PdK<sub>4</sub>P<sub>2</sub> in No. 166 / PET-OMat-S (machine-learned potential) / G<sub>H</sub> 7.96 GPa / E<sub>Hill</sub> 20.68 GPa / elastic constant C<sub>11</sub> 30.12 GPa / elastic constant C<sub>12</sub> 12.40 GPa / elastic constant C<sub>13</sub> 8.45 GPa / elastic constant C<sub>33</sub> 35.61 GPa
CuRh<sub>8</sub> in No. 139 / GFN1-xTB (tight binding) / G<sub>H</sub> 54.34 GPa / E<sub>Hill</sub> 147.9 GPa / elastic constant C<sub>11</sub> 256.6 GPa / elastic constant C<sub>12</sub> 134.5 GPa / elastic constant C<sub>13</sub> 140.0 GPa / elastic constant C<sub>33</sub> 248.3 GPa
Ta2PdNi3Al2 in P3m1 / PET-OMat-S (machine-learned potential) / G<sub>H</sub> 82.61 GPa / E<sub>Hill</sub> 215.6 GPa / elastic constant C<sub>11</sub> 294.2 GPa / elastic constant C<sub>12</sub> 134.2 GPa / elastic constant C<sub>13</sub> 116.0 GPa / elastic constant C<sub>33</sub> 340.4 GPa
Cu<sub>2</sub>Ni<sub>3</sub>Co in No. 156 / EAM (force field) / G<sub>H</sub> 72.27 GPa / E<sub>Hill</sub> 186.9 GPa / elastic constant C<sub>11</sub> 276.2 GPa / elastic constant C<sub>12</sub> 104.0 GPa / elastic constant C<sub>13</sub> 78.47 GPa / elastic constant C<sub>33</sub> 282.1 GPa
NiRh<sub>4</sub>Mo<sub>3</sub> in No. 35 / PET-OMat-S (machine-learned potential) / G<sub>H</sub> 94.90 GPa / E<sub>Hill</sub> 250.7 GPa / Voigt-Reuss-Hill Poisson ratio ν<sub>VRH</sub> 0.321 / polycrystalline longitudinal elastic wave velocity v<sub>l</sub> 5.719 km s⁻¹ / polycrystalline transverse sound velocity 2.939 km s⁻¹ / θ<sub>D</sub>^el 403.5 K
ordered InAs<sub>0.25</sub>Sb<sub>0.75</sub> in No. 121 / PBEsol / G<sub>H</sub> 21.63 GPa / E<sub>Hill</sub> 56.04 GPa / elastic constant C<sub>11</sub> 64.99 GPa / elastic constant C<sub>12</sub> 35.89 GPa / elastic constant C<sub>13</sub> 36.02 GPa / elastic constant C<sub>33</sub> 64.70 GPa
SrGeH<sub>6</sub> in No. 166 / PET-MAD-S 1.6 (machine-learned potential) / G<sub>H</sub> 19.92 GPa / E<sub>Hill</sub> 50.95 GPa / elastic constant C<sub>11</sub> 71.78 GPa / elastic constant C<sub>12</sub> 20.01 GPa / elastic constant C<sub>13</sub> 11.27 GPa / elastic constant C<sub>33</sub> 123.4 GPa
BaHgAsF in P4/nmm / PBEsol / G<sub>H</sub> 17.01 GPa / E<sub>Hill</sub> 45.91 GPa / elastic constant C<sub>11</sub> 102.0 GPa / elastic constant C<sub>12</sub> 32.09 GPa / elastic constant C<sub>13</sub> 37.28 GPa / elastic constant C<sub>33</sub> 57.14 GPa
gallium oxide bromide in No. 59 / rVV10 / G<sub>H</sub> 25.18 GPa / E<sub>Hill</sub> 63.83 GPa / Voigt-Reuss-Hill Poisson ratio ν<sub>VRH</sub> 0.267
Ag2ZnSiSTe3 in Cm / PET-MAD-S 1.6 (machine-learned potential) / G<sub>H</sub> 17.30 GPa / E<sub>Hill</sub> 46.34 GPa / Voigt-Reuss-Hill Poisson ratio ν<sub>VRH</sub> 0.340 / polycrystalline longitudinal elastic wave velocity v<sub>l</sub> 3.600 km s⁻¹ / polycrystalline transverse sound velocity 1.775 km s⁻¹ / θ<sub>D</sub>^el 196.8 K
C20H13Br2Sb in P-1 / PET-OMat-S+D3(BJ) (machine-learned potential) (remark: doubtful: it relaxed to a cell whose proportions differ from the given one's by over 8%) / G<sub>H</sub> 5.84 GPa / E<sub>Hill</sub> 14.82 GPa / Voigt-Reuss-Hill Poisson ratio ν<sub>VRH</sub> 0.269
Y4Sb3Te in Pmm2 / PET-OMAD-S (machine-learned potential) / G<sub>H</sub> 33.67 GPa / E<sub>Hill</sub> 85.27 GPa / Voigt-Reuss-Hill Poisson ratio ν<sub>VRH</sub> 0.266 / polycrystalline longitudinal elastic wave velocity v<sub>l</sub> 4.197 km s⁻¹ / polycrystalline transverse sound velocity 2.369 km s⁻¹ / θ<sub>D</sub>^el 254.3 K
HfAg<sub>2</sub>BeS<sub>4</sub> in No. 121 / r2SCAN / G<sub>H</sub> 14.54 GPa / E<sub>Hill</sub> 40.76 GPa / elastic constant C<sub>11</sub> 86.39 GPa / elastic constant C<sub>12</sub> 65.32 GPa / elastic constant C<sub>13</sub> 58.55 GPa
Ti<sub>3</sub>SiO in No. 63 / SevenNet-0 (machine-learned potential) / G<sub>H</sub> 59.63 GPa / E<sub>Hill</sub> 160.0 GPa / Voigt-Reuss-Hill Poisson ratio ν<sub>VRH</sub> 0.342 / polycrystalline longitudinal elastic wave velocity v<sub>l</sub> 7.198 km s⁻¹ / polycrystalline transverse sound velocity 3.529 km s⁻¹ / θ<sub>D</sub>^el 501.6 K
AlGa<sub>2</sub>Ni<sub>4</sub>Lu in No. 166 / SevenNet-0 (machine-learned potential) / G<sub>H</sub> 24.67 GPa / E<sub>Hill</sub> 68.94 GPa / elastic constant C<sub>11</sub> 197.0 GPa / elastic constant C<sub>12</sub> 119.5 GPa / elastic constant C<sub>13</sub> 86.99 GPa / elastic constant C<sub>33</sub> 107.2 GPa
Sn<sub>2</sub>Cu in No. 225 / PET-MAD-S 1.6 (machine-learned potential) / G<sub>H</sub> 7.02 GPa / E<sub>Hill</sub> 20.38 GPa / elastic constant C<sub>11</sub> 111.0 GPa / elastic constant C<sub>12</sub> 49.41 GPa / elastic constant C<sub>44</sub> 0.77 GPa / Voigt-Reuss-Hill Poisson ratio ν<sub>VRH</sub> 0.451
Pb<sub>2</sub>SnRh<sub>6</sub>Ti<sub>3</sub> in No. 71 / MACE-MPA-0 (machine-learned potential) / G<sub>H</sub> 63.60 GPa / E<sub>Hill</sub> 170.1 GPa / Voigt-Reuss-Hill Poisson ratio ν<sub>VRH</sub> 0.337 / polycrystalline longitudinal elastic wave velocity v<sub>l</sub> 4.849 km s⁻¹ / polycrystalline transverse sound velocity 2.404 km s⁻¹ / θ<sub>D</sub>^el 317.0 K
KSbCl4 in C2/m / SevenNet-0+D3(BJ) (machine-learned potential) / G<sub>H</sub> 8.30 GPa / E<sub>Hill</sub> 21.40 GPa / Voigt-Reuss-Hill Poisson ratio ν<sub>VRH</sub> 0.289
ordered AlAs<sub>0.25</sub>Sb<sub>0.75</sub> in No. 121 / PBEsol / G<sub>H</sub> 31.14 GPa / E<sub>Hill</sub> 79.25 GPa / elastic constant C<sub>11</sub> 86.84 GPa / elastic constant C<sub>12</sub> 43.67 GPa / elastic constant C<sub>13</sub> 43.82 GPa
NiPdCoFe<sub>3</sub> in No. 156 / PBEsol / G<sub>H</sub> 73.06 GPa / E<sub>Hill</sub> 196.0 GPa / elastic constant C<sub>11</sub> 352.2 GPa / elastic constant C<sub>12</sub> 149.7 GPa / elastic constant C<sub>13</sub> 119.1 GPa / elastic constant C<sub>33</sub> 372.0 GPa
Hf<sub>2</sub>W<sub>2</sub>C<sub>3</sub> in No. 12 / PET-OMat-S (machine-learned potential) / G<sub>H</sub> 134.3 GPa / E<sub>Hill</sub> 337.6 GPa / Voigt-Reuss-Hill Poisson ratio ν<sub>VRH</sub> 0.257 / polycrystalline longitudinal elastic wave velocity v<sub>l</sub> 5.402 km s⁻¹ / polycrystalline transverse sound velocity 3.092 km s⁻¹ / θ<sub>D</sub>^el 436.7 K
CoRh<sub>5</sub> in No. 65 / SevenNet-0 (machine-learned potential) / G<sub>H</sub> 71.22 GPa / E<sub>Hill</sub> 195.3 GPa / Voigt-Reuss-Hill Poisson ratio ν<sub>VRH</sub> 0.371 / polycrystalline longitudinal elastic wave velocity v<sub>l</sub> 5.476 km s⁻¹ / polycrystalline transverse sound velocity 2.478 km s⁻¹ / θ<sub>D</sub>^el 347.8 K
Sr2ZnSb2 in Cmc21 / MACE-MPA-0 (machine-learned potential) / G<sub>H</sub> 15.56 GPa / E<sub>Hill</sub> 39.55 GPa / Voigt-Reuss-Hill Poisson ratio ν<sub>VRH</sub> 0.271 / polycrystalline longitudinal elastic wave velocity v<sub>l</sub> 3.168 km s⁻¹ / polycrystalline transverse sound velocity 1.776 km s⁻¹ / θ<sub>D</sub>^el 184.2 K; vs expt.: Sr2ZnSb2 (P63/mmc): longitudinal speed of sound 3.767 km/s (polycrystal, 295 K, ultrasonic pulse), transverse speed of sound 2.174 km/s (polycrystal, 295 K, ultrasonic pulse), Debye temperature 227 K (polycrystal, from elastic constants, from room-temperature ultrasonic sound velocities)
Mg<sub>3</sub>BeS<sub>4</sub> in No. 121 / PET-OMAD-S (machine-learned potential) / G<sub>H</sub> 23.14 GPa / E<sub>Hill</sub> 61.88 GPa / elastic constant C<sub>11</sub> 83.81 GPa / elastic constant C<sub>12</sub> 53.44 GPa / elastic constant C<sub>13</sub> 53.46 GPa / elastic constant C<sub>33</sub> 80.80 GPa
Sr3Hg2P4 in C2/m, on the lattice of Sr3Zn2P4 / PBEsol / G<sub>H</sub> 38.97 GPa / E<sub>Hill</sub> 100.2 GPa / Voigt-Reuss-Hill Poisson ratio ν<sub>VRH</sub> 0.286 / polycrystalline longitudinal elastic wave velocity v<sub>l</sub> 4.454 km s⁻¹ / polycrystalline transverse sound velocity 2.438 km s⁻¹ / θ<sub>D</sub>^el 288.1 K
SrAu2GeS2Se2 in P21212, P21212 order with 54% unlike pairs / SevenNet-0 (machine-learned potential) / G<sub>H</sub> 5.85 GPa / E<sub>Hill</sub> 15.41 GPa / maximum phonon frequency at Γ (simulation cell) 296.9 cm^-1 / Voigt-Reuss-Hill Poisson ratio ν<sub>VRH</sub> 0.318 / polycrystalline longitudinal elastic wave velocity v<sub>l</sub> 1.910 km s⁻¹ / polycrystalline transverse sound velocity 0.986 km s⁻¹
PdTiSi in No. 62 / PBEsol / G<sub>H</sub> 95.05 GPa / E<sub>Hill</sub> 242.9 GPa / Voigt-Reuss-Hill Poisson ratio ν<sub>VRH</sub> 0.278 / polycrystalline longitudinal elastic wave velocity v<sub>l</sub> 6.649 km s⁻¹ / polycrystalline transverse sound velocity 3.688 km s⁻¹ / θ<sub>D</sub>^el 502.2 K
wurtzite mercury(II) telluride / SOGGA / G<sub>H</sub> 13.69 GPa / E<sub>Hill</sub> 37.14 GPa / elastic constant C<sub>11</sub> 62.58 GPa / elastic constant C<sub>12</sub> 37.44 GPa / elastic constant C<sub>13</sub> 28.71 GPa / elastic constant C<sub>33</sub> 74.43 GPa; vs expt.: HgTe (F-43m): shear modulus 14.7 GPa, Young's modulus 39.4 GPa (290 K, Hill average from single-crystal stiffnesses)
Sn<sub>4</sub>RhIr in No. 123 / PET-OMat-S (machine-learned potential) / G<sub>H</sub> 22.56 GPa / E<sub>Hill</sub> 63.07 GPa / elastic constant C<sub>11</sub> 133.2 GPa / elastic constant C<sub>12</sub> 90.44 GPa / elastic constant C<sub>13</sub> 86.29 GPa / elastic constant C<sub>33</sub> 135.5 GPa
InPt<sub>2</sub>Y<sub>2</sub> in No. 127 / SevenNet-l3i5 (machine-learned potential) / G<sub>H</sub> 26.65 GPa / E<sub>Hill</sub> 73.10 GPa / elastic constant C<sub>11</sub> 122.1 GPa / elastic constant C<sub>12</sub> 85.50 GPa / elastic constant C<sub>13</sub> 79.16 GPa / elastic constant C<sub>33</sub> 122.4 GPa
AuIn4 in I41/a / MACE-MPA-0 (machine-learned potential) / G<sub>H</sub> 8.43 GPa / E<sub>Hill</sub> 23.64 GPa / elastic constant C<sub>11</sub> 55.95 GPa / elastic constant C<sub>12</sub> 31.09 GPa / elastic constant C<sub>13</sub> 32.77 GPa / elastic constant C<sub>33</sub> 59.59 GPa
zinc orthogermanate in No. 122 / PBEsol / G<sub>H</sub> 37.17 GPa / E<sub>Hill</sub> 100.3 GPa / elastic constant C<sub>11</sub> 135.9 GPa / elastic constant C<sub>12</sub> 98.77 GPa / elastic constant C<sub>13</sub> 95.25 GPa